1. orthorhombic Co2 N1 in Pnnm, (001)-plane biaxial strain: +2.4%: DFT-r2SCAN DOS near EF (about ±0.2 eV) 0.811 states/eV per atom, strain-induced change in total energy 12.75 meV atom⁻¹, half-trace of the in-plane stress tensor (compression negative) 9.215 GPa
2. cubic Br1 Na1 O6 Ra2 in Fm3̄m: HSE06+BSE binding energy of the lowest Q = 0 exciton 1.126 eV
3. tetragonal Si1 Ti1 V1 in P4/nmm, uniaxially strained by +2% along [100], zero transverse strain: r²SCAN+rVV10 DOS near EF (about ±0.2 eV) 0.528 states/eV per atom
4. hexagonal Ba3 Ga4 Si4 Sr1 in P6̄m2, -2.25% uniaxial strain parallel to [0001]: DFT-PBEsol DOS near EF (about ±0.4 eV) 0.463 states/eV per atom, strain-induced change in total energy 3.058 meV atom⁻¹, uniaxial stress σ (positive in tension) -1.734 GPa
5. trigonal Ca2 Sb2 Sr1 in P3̄m1: DFT-r2SCAN ΔEf -1.25 eV atom⁻¹
6. hexagonal Au1 Ir1 O2 in P6₃/mmc: DFT-PBEsol (remark: doubtful) average high-frequency dielectric constant 13.44, mean long-wavelength refractive index 3.666
7. tetragonal B1 Ge2 Ru2 Sr1 in P4/mmm: DFT-PBEsol V/N 16.2 Å³/atom
8. orthorhombic Cd1 Se1 Te1 Zn1 in Pmm2, +3% biaxial strain in (001), no Poisson relaxation: DFT-PBEsol strain-induced change in total energy 15.00 meV atom⁻¹, half-trace of the in-plane stress tensor (compression negative) 2.894 GPa
9. monoclinic In1 Lu1 Se2 in Cm: PET-OMAD-S (machine-learned potential) K0 40 GPa
10. rhombohedral H6 K2 O6 Si1 in R3̄: mBJ computed bandgap 7.96 eV
11. rhombohedral Ir1 Rb1 S2 in R3̄m: DFT-HSE06 computed bandgap 2.29 eV
12. hexagonal Mg1 Sn5 in P6̄m2: DFT-HSE06 computed bandgap 0.00 eV
13. Al2PAs in I-42d: DFT-PBEsol ΔEf -0.51 eV atom⁻¹
14. orthorhombic O5 P2 in Fdd2: DFT-PBEsol (remark: without LO-TO splitting) maximum zone-center phonon frequency (no LO-TO splitting) 1336 cm^-1
15. cubic C4 Hf3 Ta1 in Pm3̄m: DFT-r2SCAN λe-ph 0.428, electron mean free path λ (300 K) 9.759 nm
16. cubic In1 Ni1 Sb1 in F4̄3m: DFT-PBEsol DOS near EF (about ±0.4 eV) 0.413 states/eV per atom
17. rhombohedral Al1 Ga1 P2 in R3m, at 4.5 GPa: PBEsol on HSE06 bands+SOC directionally averaged electron mobility at 300 K 378.6 cm²/(V s), electron mobility (⊥ c, 300 K) 357.6 cm²/(V s), electron mobility μe in the c direction at 300 K 420.6 cm²/(V s), 300 K hole mobility μp, avg. over crystal directions 174.8 cm²/(V s), hole drift mobility μp (⊥ c, T = 300 K) 191.3 cm²/(V s), mobility of holes in the c direction at 300 K 141.6 cm²/(V s)
18. monoclinic P2 Y1 Zr1 in C2/m: DFT-r2SCAN V/N 20.4 Å³/atom
19. tetragonal Hf1 In8 Ta3 in I4/mmm: HSE03 V/N 21.9 Å³/atom
20. TaP in I41md, +0.8% biaxial strain in the (001) plane: DFT-HSE06 strain-induced change in total energy 2.582 meV atom⁻¹, half-trace of the in-plane stress tensor (compression negative) 3.354 GPa
21. merenskyite (PdTe₂), -2% uniaxial strain parallel to [112̄0]: SevenNet-l3i5 (machine-learned potential) V/N 25.2 Å³/atom [measured: unstrained PdTe2 (P-3m1): volume 23.90 Å³/atom (113 K, diffraction)]
22. tetragonal Ag1 In1 Mn1 Zn1 in P4mm, -0.75% uniaxial strain parallel to [110]: DFT-r2SCAN (remark: doubtful) spin polarisation in the vicinity of the Fermi level -36.53 %
23. tetragonal C1 Li1 Ni1 Rh2 in P4/mmm, in the MgRh₂NiC lattice: DFT-HSE06 (remark: without LO-TO splitting) maximum zone-center phonon frequency (no LO-TO splitting) 635 cm^-1
24. rhombohedral As1 Be1 K2 P1 Rb2 in R3m: PBE0 computed bandgap 2.12 eV
25. tetragonal Co2 Fe1 Ga1 in P4/mmm: BLYP DOS near EF (about ±0.2 eV) 0.462 states/eV per atom, average vF 3.535 10⁵ m/s, spin polarisation in the vicinity of the Fermi level 4.93 %, max. atomic spin moment ms 2.772 Bohr magnetons
26. trigonal Br2 Cl1 Rb3 in P3̄m1: DD-r²SCANH computed bandgap 7.53 eV
27. PdIn3 in Cmcm: DFT-PBEsol DOS near EF (about ±0.2 eV) 0.351 states/eV per atom
28. monoclinic N1 V2 W1 in C2/m: DFT-PBEsol computed bandgap 0.00 eV
29. hexagonal Cd1 Na1 P1 in P6₃/mmc: DFT-PBEsol ΔEf -0.27 eV atom⁻¹
30. NSe in C2/c, at 1 GPa: mBJ computed lowest direct bandgap 2.229 eV
31. PdPtAgGa in I4/mmm, +1% biaxial strain in the (001) plane: DFT-r2SCAN (remark: without LO-TO splitting) maximum zone-center phonon frequency (no LO-TO splitting) 220 cm^-1
32. monoclinic Al1 In1 Te3 in Cc: DFT-HSE06 (remark: without LO-TO splitting) maximum zone-center phonon frequency (no LO-TO splitting) 351 cm^-1